According to HSE06+D3(BJ), C4H10Br2CuN10 (space group P-1) (at 2 GPa) has a mean atomic volume of 9.8 Å3/atom. Experimentally, C4H10Br2CuN10 (P-1) at ambient pressure has a volume of 11.06 Å³/atom (295 K, diffraction).
According to N12, SrCu2GeS4 (space group P3_221, No. 154) has a calculated E_g of 1.53 eV. As measured, SrCu2GeS4 (trigonal) has a band gap of 2.8 eV.
At the GGA-PBEsol level, LiNbIrAl (space group P4_222, No. 93) shows a heat of formation of -0.30 eV/atom.
At the PET-MAD-S 1.6 (machine-learned potential) level, BaZnGa2Cd (space group I-4m2, No. 119) shows a lowest zone-center optical phonon frequency (negative if imaginary) of 57.98 cm^-1.
At the HSE06 level, BaGa4O7 (space group Pmn2_1, No. 31) (-0.5% biaxial strain in the (001) plane) shows a mean atomic volume of 14.7 Å3/atom.
According to vdW-DF, NbMoWReSe8 (space group Pmm2, No. 25) has a calculated E_g of 0.00 eV.
According to r²SCAN, DyNiSb (space group P4_2/mmc, No. 131) (remark: doubtful: it includes the strain energy of another functional's geometry) has a ΔE vs. F-43m order of 330.1 meV/atom.
At the AK13 level, Fr2KAlCl6 (space group Fm-3m, No. 225) shows a one-third of the trace of the high-frequency dielectric tensor of 2.336, a reflectivity R(λ = 589 nm) of 4.966 %, a n at 589 nm of 1.573, an extinction coefficient at 589 nm of 0.000, a n at 193 nm of 1.743 and an extinction coefficient at 193 nm of 0.000.
At the HSE06 level, Sr2IrPt3In4 (space group P-4m2, No. 115) (on the lattice of Sr2IrPt3Al4) (remark: doubtful) shows a DOS within ~0.2 eV of E_F of 0.312 states/eV per atom.
At the r²SCAN level, In2Sn7 (space group P-31m) (+1% biaxial strain in the (0001) plane) shows an a-axis length of 5.849 Å, a unit-cell edge length c of 8.387 Å, a crystal density of 7.089 g/cm^3, an avg. NN distance r_NN of 3.355 Å, a minimum first-shell distance around In of 3.377 Å and a first-shell In bond distance (max.) of 3.441 Å.
According to GGA-PBEsol, K2SnHfSe4 (space group P-1, No. 2) has a mean atomic volume of 26.8 Å3/atom.
At the r²SCAN+D3(BJ) level, C6H11NO5 (space group P1, No. 1) (+1.5% uniaxial strain along [010]) shows a calculated E_g of 5.34 eV.